Cs3Ag2I [P4/mmm], -3% uniaxial strain along [100] | N12-SX | computed smallest direct gap: 1.279 eV
Br<sub>2</sub>ClHTl<sub>4</sub> [P2/m] | DFT-r2SCAN | incompressibility: 18 GPa
magnesium titanate (MgTiO<sub>3</sub>) [I4/m] | DFT-HSE06 | computed smallest direct gap: 5.743 eV; vs experimental value: MgTiO3 (geikielite, R-3): band gap = 3.7 eV
Mn<sub>6</sub>S<sub>3</sub>SeTe<sub>2</sub> [Cm] | PET-OMat-S (machine-learned potential) | E<sub>form</sub>: -0.32 eV per atom
CdCu<sub>2</sub>GeS<sub>2</sub>Te<sub>2</sub> [Fmm2], uniaxial [001] strain of +0.75% | DFT-HSE06 | computed smallest direct gap: 0.844 eV
MoO<sub>6</sub>Sn<sub>2</sub> [P4<sub>2</sub>/mnm] | DFT-PBEsol | net magnetic moment μ: 0.09 μB/atom
Co<sub>4</sub>GePtSi<sub>4</sub>V<sub>2</sub> [I4mm] | MACE-MPA-0 (machine-learned potential) | C44: 96.60 GPa | Poisson's ratio (Hill): 0.350 | polycrystalline longitudinal sound velocity: 6.091 km/s | polycrystalline shear wave velocity: 2.926 km/s | θ<sub>D</sub>^el: 430.3 K
Cu<sub>9</sub>GeHg<sub>2</sub> [P4/mmm] | WC | computed band gap E<sub>g</sub>: 0.00 eV
Ba<sub>2</sub>MnS<sub>6</sub>U [Fm-3m], uniaxial [110] strain of +1% | LDA+U | net magnetic moment μ: 0.50 μB/atom
InRh<sub>2</sub>U<sub>2</sub> [P4/mbm] | DFT-PBEsol | lattice constant a: 7.542 Å | c: 3.478 Å | mass density: 13.37 g/cc | average nearest-neighbor distance ⟨d<sub>NN</sub>⟩: 2.768 Å; vs experimental value: a = 7.553 Å (X-ray diffraction)
C<sub>6</sub>H<sub>4</sub>N<sub>2</sub>S<sub>4</sub> [P2<sub>1</sub>/c] | HSE06+D3(BJ) | computed band gap E<sub>g</sub>: 0.49 eV
Ge<sub>3</sub>SiTaW [C2] | PET-OMat-S (machine-learned potential) | incompressibility: 166 GPa
GaPdY [P-62m], ε<sub>biax</sub> = -1.6% in the (0001) plane | DFT-r2SCAN | lattice constant a: 7.218 Å | c: 3.851 Å | mass density: 7.598 g/cc | average nearest-neighbor distance ⟨d<sub>NN</sub>⟩: 2.758 Å | d<sub>min</sub>(Y–first shell): 2.910 Å | maximum distance from Y to its first-shell neighbors: 3.225 Å
MgNTi<sub>3</sub> [Pm-3m] | RPA@PBEsol (remark: doubtful: it includes the strain energy of another functional's geometry) | E<sub>form</sub>: -0.70 eV per atom
GaMnNi<sub>6</sub> [P4/mmm], uniaxial ε_[001] = -2.4%, ε<sub>⊥</sub> = 0 | DFT-PBEsol | D(E) averaged from about 0.2 eV below to about 0.2 eV above E<sub>F</sub>: 0.970 states/eV per atom | spin polarisation of the electronic states near the Fermi level: -11.04 % | largest local magnetic moment (spin contribution): 2.959 μ_B | magnetocrystalline anisotropy energy (positive for an easy axis): -0.014 meV/atom | volumetric magnetocrystalline anisotropy K<sub>mc</sub> (positive for easy axis, negative for easy plane): -0.218 MJ/m³ | orbital part of the moment on the most strongly magnetic element: 0.013 μ_B
Ag<sub>2</sub>Mo<sub>2</sub>O<sub>8</sub>Pb [R-3m] | MACE-MPA-0 (machine-learned potential) (remark: without LO-TO splitting) | highest optical phonon frequency at Γ: 858 cm^-1